First-principles data

1. NaSbTe2 in R3m: PET-OMat-S (machine-learned potential) (remark: without LO-TO splitting) ω_max(Γ) 163 cm⁻¹
2. LiNbO2 in P63/mmc: DFT (PBEsol) (remark: without LO-TO splitting) ω_max(Γ) 704 cm⁻¹
3. Sr3Ag2Mg2P4 in P-3m1, -2% biaxial strain in the (10-10) plane: PET-OMAD-S (machine-learned potential) (remark: without LO-TO splitting) ω_max(Γ) 333 cm⁻¹
4. AgSnF6 in P-1, +1.5% biaxial strain in the (001) plane: DFT (r2SCAN) (remark: without LO-TO splitting) ω_max(Γ) 598 cm⁻¹
5. HfNiBi in F-43m, +3% biaxial strain parallel to (110), zero out-of-plane strain: hybrid DFT (HSE06) (remark: without LO-TO splitting) ω_max(Γ) 172 cm⁻¹
6. Ag2ZnSiS4 in I-4: DFT (r2SCAN) (remark: without LO-TO splitting) ω_max(Γ) 496 cm⁻¹
7. Cs2NaRhF6 in Fm-3m, under biaxial strain of +1.5% in the (001) plane: DFT (PBEsol) (remark: without LO-TO splitting) ω_max(Γ) 507 cm⁻¹
8. Ni4GeSi in P4/mmm: DFT (r2SCAN) (remark: without LO-TO splitting) ω_max(Γ) 422 cm⁻¹
9. CsPbIrH6 in P3m1, lattice fixed to that of RbPbIrH6: DFT (PBEsol) (remark: without LO-TO splitting) ω_max(Γ) 2055 cm⁻¹
10. SnGe5C2 in R3m, under biaxial strain of -1.5% in the (0001) plane: PET-OMAD-S (machine-learned potential) (remark: without LO-TO splitting) ω_max(Γ) 795 cm⁻¹
11. HfPdNi in I4mm: DFT (PBEsol) (remark: without LO-TO splitting) ω_max(Γ) 199 cm⁻¹
12. Ga2Al3P5 in R3m, at 2 GPa: DFT (PBEsol) (remark: without LO-TO splitting) ω_max(Γ) 473 cm⁻¹
13. In4AlSb5 in R3m: PET-OMat-S (machine-learned potential) (remark: without LO-TO splitting) ω_max(Γ) 293 cm⁻¹
14. Hf2N2Se in Immm: PET-OMat-S (machine-learned potential) (remark: without LO-TO splitting) ω_max(Γ) 653 cm⁻¹
15. Rb3NaH4Po4 in Imm2: PET-MAD-S 1.6 (machine-learned potential) (remark: without LO-TO splitting) ω_max(Γ) 4329 cm⁻¹
16. Li3YSc2S3Te3 in P31m, +1.6% biaxial strain in the (10-10) plane: DFT (r2SCAN) (remark: without LO-TO splitting) ω_max(Γ) 360 cm⁻¹
17. W2B in I4/mcm, +1.5% uniaxial strain along [100]: hybrid DFT (HSE06) (remark: without LO-TO splitting) ω_max(Γ) 598 cm⁻¹
18. TaIr in P4/mmm: DFT (PBEsol) (remark: without LO-TO splitting) ω_max(Γ) 180 cm⁻¹
19. tin diselenide in R-3m, at 1.5 GPa: vdW-DF3-opt1 (remark: without LO-TO splitting) ω_max(Γ) 240 cm⁻¹
20. SiGe in Amm2, lattice fixed to that of SiSn: DFT (LDA) (remark: without LO-TO splitting) ω_max(Γ) 364 cm⁻¹; vs observed: Si0.5Ge0.5 (diamond-type random alloy, Fd-3m): highest zone-centre phonon 490 cm⁻¹ (film, 300 K, Raman scattering)
21. BaAuMg2Si in I4mm: hybrid DFT (HSE06) (remark: without LO-TO splitting) ω_max(Γ) 283 cm⁻¹
22. MnCo2Al in Fm-3m, -1.2% biaxial strain in the (111) plane: DFT (r2SCAN) (remark: without LO-TO splitting) ω_max(Γ) 374 cm⁻¹
23. V2NiSi2 in Immm: hybrid DFT (HSE06) (remark: without LO-TO splitting) ω_max(Γ) 557 cm⁻¹
24. KNaZnS2 in C2/c: SevenNet-0 (machine-learned potential) (remark: without LO-TO splitting) ω_max(Γ) 292 cm⁻¹